{"formula": "NaLiCu2O2", "sg": "Immm, #71", "xc": "r²SCAN", "formation energy [eV/atom]": -1.16}
{"formula": "MgAl2SiO6", "sg": "P-3m1, #164", "case": "neutral Mg antisite on the Al site, 40-atom cell, from the pure elements", "xc": "PBE+D3(BJ)", "formation energy [eV]": 2.84}
{"formula": "3R-MoSe2", "case": "S substitutional on Se (site 2 of 2), 1 in 24", "experiment": "MoSe2 (3-layer polytype, R3m): optical gap 1.4 eV (nanostructure, 2 layers, 4 K, photoluminescence)", "xc": "rev-vdW-DF2", "calculated widest gap near the Fermi level [eV]": 0.818, "calculated gap between filled and empty levels [eV]": 0.818}
{"formula": "tetragonal SnO", "case": "sheet, 2 layers", "experiment": "SnO (P4/nmm): electron affinity 3.8 eV (printed film about 4 nm thick, UPS)", "xc": "r2SCAN+D3(BJ)", "electron affinity [eV]": 3.50}
{"formula": "TiCoSi", "sg": "Pnma", "case": "(010) surface, 3.7 Å film", "xc": "DFT-LDA", "work function [eV]": 4.39}
{"formula": "KNO3", "sg": "R3m", "case": "(11-20) surface, 5.5 Å film", "xc": "GGA-PBE", "ionization potential [eV]": 6.03}
{"formula": "Au2AgSn", "sg": "P-6m2, #187", "case": "(11-20) facet, 4.2 Å film", "xc": "DFT-LDA", "surface energy [J/m2]": 0.91}
{"formula": "In", "sg": "I4/mmm, #139", "xc": "GGA-PBEsol", "density of states within about 0.2 eV of the Fermi level [states/eV per atom]": 0.443, "mean Fermi velocity [10⁵ m/s]": 15.25}
{"formula": "Sr4Se3S", "sg": "Pm-3m, #221", "case": "neutral S self-interstitial, 32-atom cell, from the pure elements", "xc": "r²SCAN", "formation energy [eV]": 0.98}
{"formula": "LaCuGe", "sg": "P6_3/mmc, #194", "case": "(11-20) facet, 6.4 Å film", "xc": "GGA-PBEsol", "work function [eV]": 3.64}
{"formula": "β-Sn", "sg": "I41/amd", "xc": "DFT-LDA", "density of states within about 0.2 eV of the Fermi level [states/eV per atom]": 0.445, "mean Fermi velocity [10⁵ m/s]": 13.27}
{"formula": "CdHg4S5", "sg": "Imm2", "case": "(100) surface, 8.3 Å film", "xc": "DFT-LDA", "electron affinity [eV]": 5.07}
{"formula": "RuNi2AgAl4", "sg": "P4/mmm, #123", "case": "neutral vacant Ni site (site 1 of 2), 32-atom cell, from the pure elements", "xc": "GGA-PBEsol", "remark": "doubtful: it includes the strain energy of another functional's geometry", "formation energy [eV]": 1.27}
{"formula": "CsCl-type BeCo", "xc": "LDA (VWN)", "calculated band gap [eV]": 0.00}
{"formula": "In2GaAs2Sb", "sg": "P3m1", "case": "neutral In vacancy (next to 4 As), 24-atom cell", "xc": "GGA-PBEsol", "density of states within about 0.4 eV of the Fermi level [states/eV per atom]": 0.358}
{"formula": "Mg4GeSnO8", "sg": "P3m1, #156", "case": "Ag substitutional on Mg (site 2 of 2), 1 in 8", "xc": "LAK", "net spin moment of the cell [μB]": 1, "largest spin moment on one atom [μB]": 0.476}